compound, space group, system, method, calculated band gap [eV], experiment
Ga4S4TeSe, Imm2, -, GW (G₀W₀@PBE), 3.4, -
BaHfN2O8, C2/m, -, QSGW, 7.1, -
Sc2PdAg, Fm-3m, -, BEEF-vdW, 0.0, -
Ti4Co3Cu, Pmmm, +1.5% shear strain between [100] and [010], DFT-LDA, 0.0, -
Zn3TeS2, I212121, +2% biaxial strain in the (001) plane, mTASK, 2.3, -
ZrTa2C, P6_3/mmc, -, DFT (r2SCAN), 0.0, -
CaZnOS, P6_3mc, -0.75% axial strain in the [11-20] direction, SCAN0, 5.1, "CaZnOS (P63mc): optical gap 4.5 eV (the peak of the host exciton's band, not its onset, at 10 K, by luminescence excitation spectroscopy, on a powder)"
Hf2TaIrO8, Cmm2, -, DFT (PBEsol), 0.6, -
ordered Cs0.5KRb0.5AuP, Pm, "biaxially strained by +2% in the (001) plane, cell otherwise fixed", DFT (r2SCAN), 1.2, -
Ra2ZnSO6, Fm-3m, -, DFT (r2SCAN), 0.0, -
TaNiSi, F-43m, -1% (001) biaxial strain, hybrid DFT (HSE06), 0.0, -
ZnBeSe2, I-42d, shear strain of +1.5% between the [110] and [001] directions, hybrid DFT (HSE06), 3.6, -